BLYP gives the MnCoSi (100) surface in Pnma (11.2 Å film) an E_vac − EF of 3.37 eV.

BLYP predicts that the ZrWN2 (11-20) surface in P-6m2 (3.6 Å film) has an E_vac − EF of 2.83 eV.

DFT (LDA) gives a bromine dopant on a sulfur site in a sheet of tungsten disulphide (1 in 24) (remark: doubtful) an E_vac − EF of 4.28 eV.

DFT (LDA) predicts that the ReFe3 (0001) surface in P6_3/mmc (10.0 Å film) (remark: doubtful) has an E_vac − EF of 5.13 eV.

DFT (LDA) predicts that the L10 PtZn (110) surface (8.1 Å film) has an E_vac − EF of 4.86 eV.

rev-vdW-DF2 predicts that a two-dimensional crystal of NbSeTe in P-3m1 (5 layers) (remark: doubtful) has an E_vac − EF of 5.52 eV.

DFT (PBE) predicts that a film, in (10-10) orientation, of ferrous selenide (about 10 Å thick, with Te for the outermost Se) has an E_vac − EF of 4.55 eV.

DFT (PBE) gives the (110) surface of Fe3CoNi2 in Pmmm (8.2 Å film) an E_vac − EF of 4.86 eV.

DFT (PBE) predicts that the Ni2InSb (100) surface in Pmn2_1 (3.8 Å film) has an E_vac − EF of 4.13 eV.

DFT (PBEsol) predicts that the MnP-type platinum monogermanide (100) surface in Pnma (11.5 Å film) has an E_vac − EF of 4.85 eV.

PBE+D3(BJ) predicts that a two-dimensional crystal of Ti4S4TeSe3 in P3m1 (1 layer) has an E_vac − EF of 5.36 eV.

revPBE gives the LaFeSi (100) surface in P4/nmm (4.0 Å film) (remark: doubtful) an E_vac − EF of 2.91 eV. In the lab, LaFeSi (P4/nmm) shows a work function of 3.2 eV (powder).

DFT (PBE) predicts that the Ta4RuNi (100) surface in I422 (9.4 Å film) has an E_vac − EF of 4.01 eV.

DFT (PBEsol) predicts that the (11-20) surface of CoZnAsBr in R3m (5.3 Å film) has an E_vac − EF of 4.77 eV.

DFT (PBEsol) gives the TiVSi4 (010) surface in Amm2 (3.5 Å film) an E_vac − EF of 4.57 eV.

DFT (r2SCAN) predicts that the Ta2Nb2CN3 (010) surface in C2/m (4.5 Å film) has an E_vac − EF of 4.16 eV.

DFT (r2SCAN) gives the (001) surface of tetragonal WSi2 in I4/mmm (7.8 Å film) an E_vac − EF of 4.59 eV. In experiments on WSi2 (I4/mmm), the work function is 4.7 eV (approximate mid-value of reported values).

PBE+D3(BJ) gives a two-dimensional crystal of ordered FeSe0.5Te0.5 in P4/nmm (3 layers) (remark: doubtful) an E_vac − EF of 4.19 eV.

DFT (LDA) predicts that a sheet of InAlSe2Te in Cm (2 layers) (remark: doubtful) has an E_vac − EF of 5.54 eV.

DFT (LDA) gives a two-dimensional crystal of ZrSnS2Se2 in Pm (3 layers) (remark: doubtful) an E_vac − EF of 6.30 eV.

DFT (LDA) gives the yttrium hexaboride (111) surface in Pm-3m (7.0 Å film) an E_vac − EF of 5.07 eV. In experiments on YB6 (Pm-3m), the work function is 2.22 eV (Richardson work function, thermionic emission).

DFT (PBEsol) gives the (11-20) surface of PtSeTe in P3m1 (5.9 Å film) an E_vac − EF of 5.12 eV.

DFT (LDA) gives the (110) surface of AlRhCo2 in Pmmm (4.2 Å film) an E_vac − EF of 4.94 eV.

DFT (PBE) gives the orthorhombic nickel germanide (010) surface in Pnma (6.9 Å film) an E_vac − EF of 4.56 eV.